First-principles data

Task: estimate the PBE+D3(BJ) result for hexagonal Al4AsB4N4P3 (P-6m2, hexagonal).
Answer: heat of formation -0.37 eV atom⁻¹

Task: estimate the DFT-PBE result for tetragonal Ba2O6SnTi (P4mm, tetragonal) (remark: doubtful: it includes the strain energy of another functional's geometry).
Answer: heat of formation -2.53 eV atom⁻¹

Q: What does PBE+D3(BJ) give for sinoite (disilicon dinitride oxide) (remark: doubtful: it includes the strain energy of another functional's geometry)?
A: The heat of formation is -1.75 eV atom⁻¹.
Experiment gives Si2N2O (Cmc21) a formation enthalpy of -888 kJ/mol (powder, 298.15 K, Knudsen-cell mass spectrometry).

Task: estimate the DFT-PBEsol result for rhombohedral zinc germanium dinitride (R3m, rhombohedral).
Answer: heat of formation -0.12 eV atom⁻¹

Task: estimate the vdW-DF-cx result for Sc2AlN3 (C2/c) (remark: doubtful: it includes the strain energy of another functional's geometry).
Answer: heat of formation -2.03 eV atom⁻¹

Q: What does PBE+D3(BJ) give for a sheet of VSn2S6 (C2/m) (1 layer)?
A: The heat of formation is -0.52 eV atom⁻¹.

Task: estimate the DFT-PBEsol result for orthorhombic Si8TaTiZr2 (C222, orthorhombic).
Answer: heat of formation -0.63 eV atom⁻¹

Task: estimate the DFT-PBEsol result for monoclinic Cs2F2GaH4Li (C2/m, monoclinic).
Answer: heat of formation -1.12 eV atom⁻¹

Task: estimate the DFT-PBE result for monoclinic AlGaInO6Sc (Cm, monoclinic).
Answer: heat of formation -2.36 eV atom⁻¹

Q: What does PET-OMat-S (machine-learned potential) give for AuInSn2 (P4/mmm)?
A: The heat of formation is -0.08 eV atom⁻¹.

Task: estimate the DFT-PBE result for monoclinic HfO2 (P21/c) (remark: doubtful: it includes the strain energy of another functional's geometry).
Answer: heat of formation -3.53 eV atom⁻¹
Experimentally, HfO2 (P21/c) has a formation enthalpy of -1145 kJ/mol (298 K, Barin thermochemical tables).

Q: What does DFT-PBEsol give for a sheet of AlGa5S3Se3?
A: The heat of formation is -0.56 eV atom⁻¹.

Task: estimate the PBE+D3(BJ) result for monoclinic S5TeW3 (Cm, monoclinic).
Answer: heat of formation -0.80 eV atom⁻¹

Task: estimate the DFT (r2SCAN) result for PbCdSeTe (R3m).
Answer: heat of formation -0.54 eV atom⁻¹

Q: What does DFT-PBE give for triclinic GeO8SiSn2 (P1, triclinic) (remark: doubtful: it includes the strain energy of another functional's geometry)?
A: The heat of formation is -1.73 eV atom⁻¹.

Task: estimate the DFT (LDA) result for Pd2Pt4Ge3 (Amm2).
Answer: heat of formation -0.45 eV atom⁻¹